- CdCl2 (space group P-3m1): r2SCAN+D3(BJ) (remark: without LO-TO splitting) maximum zone-center phonon frequency (no LO-TO splitting) 231 cm-1
- anatase TiO2, -2% equibiaxial strain in (100): GFN1-xTB (tight binding) (remark: without LO-TO splitting) maximum zone-center phonon frequency (no LO-TO splitting) 564 cm-1; vs measured: unstrained TiO2 (anatase, I41/amd): highest zone-centre phonon 639 cm⁻¹ (powder, Raman)
- Pt4Pd2Ge3 (space group Amm2): PET-OMat-S (machine-learned potential) (remark: without LO-TO splitting) maximum zone-center phonon frequency (no LO-TO splitting) 236 cm-1
- CoAl3 (space group Pm-3m), uniaxial strain ∥ [111]: -1.5%: CHGNet 0.3.0 (machine-learned potential) (remark: without LO-TO splitting) maximum zone-center phonon frequency (no LO-TO splitting) 351 cm-1
- ordered GeSe0.5Te0.5 (space group P4/mmm), P = 0.5 GPa: DFT-PBEsol (remark: without LO-TO splitting) maximum zone-center phonon frequency (no LO-TO splitting) 107 cm-1
- WS2 (space group P6_3/mmc), +3% equibiaxial strain in (0001): PBE+D3(BJ) (remark: without LO-TO splitting) maximum zone-center phonon frequency (no LO-TO splitting) 423 cm-1; vs measured: WS2 (P63/mmc): highest zone-centre phonon 438 cm⁻¹ (at 300 K, by infrared reflectance, on a pressed pellet)
- Cu4Sn2SiGeO12 (space group R3): MACE-MPA-0 (machine-learned potential) (remark: without LO-TO splitting) maximum zone-center phonon frequency (no LO-TO splitting) 648 cm-1
- In2AlN2Sb (space group P3m1): PET-OMat-S (machine-learned potential) (remark: without LO-TO splitting) maximum zone-center phonon frequency (no LO-TO splitting) 705 cm-1
- ordered CdS0.5Se0.5 (space group P4/mmm): DFT-PBE (remark: without LO-TO splitting) maximum zone-center phonon frequency (no LO-TO splitting) 184 cm-1
- KLaHf2O6 (space group Amm2): SevenNet-0 (machine-learned potential) (remark: without LO-TO splitting) maximum zone-center phonon frequency (no LO-TO splitting) 747 cm-1
- ZrNbIr2 (space group Amm2): PET-OMat-S (machine-learned potential) (remark: without LO-TO splitting) maximum zone-center phonon frequency (no LO-TO splitting) 198 cm-1
- NaMgGaO3 (space group C2/c): DFT-PBEsol (remark: without LO-TO splitting) maximum zone-center phonon frequency (no LO-TO splitting) 737 cm-1
- Li2LaCd (space group Fm-3m): DFT-PBE (remark: without LO-TO splitting) maximum zone-center phonon frequency (no LO-TO splitting) 279 cm-1
- ordered GaSe0.25S0.75 (space group Pm): DFT-PBEsol (remark: without LO-TO splitting) maximum zone-center phonon frequency (no LO-TO splitting) 377 cm-1
- Te-I, uniaxial strain ∥ [1-100]: +0.75%: DFT-PBEsol (remark: without LO-TO splitting) maximum zone-center phonon frequency (no LO-TO splitting) 126 cm-1; vs measured: unstrained Te (hexagonal (trigonal) tellurium, P3121): highest zone-centre phonon 141.1 cm⁻¹ (Raman)
- ordered Hf0.5Zr0.5Ge0.5Si0.5O4 (space group P-1): PET-MAD-S 1.6 (machine-learned potential) (remark: without LO-TO splitting) maximum zone-center phonon frequency (no LO-TO splitting) 847 cm-1
- NbW3S8 (space group P-6m2): GFN1-xTB (tight binding) (remark: without LO-TO splitting) maximum zone-center phonon frequency (no LO-TO splitting) 446 cm-1
- SrZnO2 (space group P4/mmm): DFT-PBEsol (remark: without LO-TO splitting) maximum zone-center phonon frequency (no LO-TO splitting) 492 cm-1
- PtSSe, sheet: GFN1-xTB (tight binding) (remark: without LO-TO splitting) maximum zone-center phonon frequency (no LO-TO splitting) 298 cm-1
- InAlSe3 (space group R-3c): MACE-MPA-0 (machine-learned potential) (remark: without LO-TO splitting) maximum zone-center phonon frequency (no LO-TO splitting) 259 cm-1
- Al3BN4 (space group P-43m), +3.6% equibiaxial strain in (001): DFT-PBEsol (remark: without LO-TO splitting) maximum zone-center phonon frequency (no LO-TO splitting) 747 cm-1
- K3Br2I (space group P-6m2): SevenNet-0 (machine-learned potential) (remark: without LO-TO splitting) maximum zone-center phonon frequency (no LO-TO splitting) 134 cm-1
- HgBr2, sheet: PET-OMat-S+D3(BJ) (machine-learned potential) (remark: without LO-TO splitting) maximum zone-center phonon frequency (no LO-TO splitting) 163 cm-1
- hcp Cu (space group P63/mmc), at 6 GPa: DFT-PBEsol (remark: without LO-TO splitting) maximum zone-center phonon frequency (no LO-TO splitting) 282 cm-1